According to r2SCAN+U, LiCoF4 [#65] (non-spin-polarized) has a density of 3.95 g/cm³. At the GGA-PBEsol level, Ba2HgTe [#225] shows a magnetic moment of 0.00 μB per atom. At the r²SCAN level, BePdF4 [#82] shows a density of 4.35 g/cm³, an energy above competing phases of 85 meV/atom and a cohesive energy of 4.27 eV/atom. According to r2SCAN+rVV10, antimony telluride iodide (SbTeI) [#216] has a formation energy of -0.25 eV per atom. Experimentally, SbTeI (C2/m) has a formation enthalpy of -55.9 kJ/mol, or -0.193 eV per atom (at 298 K, by electromotive force measurements). According to PBEsol, harmonic, LiBeSb [#216] (element: Sb) has a lowest optical phonon at Γ (negative if imaginary) by PBEsol of 298 cm⁻¹, a highest phonon at Γ without the LO shift by PBEsol of 460 cm⁻¹, a lowest phonon among the waves that double the cell (negative if imaginary) by PBEsol of 90 cm⁻¹, a most imaginary phonon (negative, or 0 if there is none) by PBEsol of 0 cm⁻¹, a top of the phonon spectrum by PBEsol of 516 cm⁻¹ and a mean phonon frequency by PBEsol of 290 cm⁻¹. According to r²SCAN, ReO2 [Pbcn] has a magnetic moment of 0.00 μB per atom. At the HSE06 level, fluorite-type magnesium difluoride [#225] shows a calculated least direct gap of 9.35 eV, a density of 3.44 g/cm³ and an energy above competing phases of 169 meV/atom. Experimentally, MgF2 (P42/mnm) has an optical gap of 11.8 eV (single crystal, approximate one-photon absorption edge). Experimentally, MgF2 (sellaite, P42/mnm) has a density of 3.18 g/cm³. At the HSE06 level, Ba2CaUO6 [#14] shows a calculated band gap of 4.13 eV. According to r²SCAN, Tl2Sb [#189] has a volume of 31.9 Å³ per atom. According to r²SCAN, LiTlSb2 [#123] has a density of 7.35 g/cm³, an energy above competing phases of 73 meV/atom, a cohesive energy of 2.38 eV/atom and a states at Fermi level of 0.30 per eV per atom. According to r²SCAN, Sr2MgSi [P4/nmm] has a spin polarisation of the current, negative for the minority spin of 0.0 %, a lowest plasma frequency of any direction of 0.17 eV, a highest plasma frequency of any direction of 2.23 eV, a resistivity times mean free path of 51.9 10⁻¹⁶ Ω m², a resistivity times mean free path, along the best axis of 34.9 10⁻¹⁶ Ω m² and a root-mean-square Fermi velocity of 3.09 10⁵ m/s. According to r2SCAN, of the electrons alone, at long wavelengths, Cs2TlVO4 [Imm2] has a refractive index of 1.877 and a birefringence of 0.069.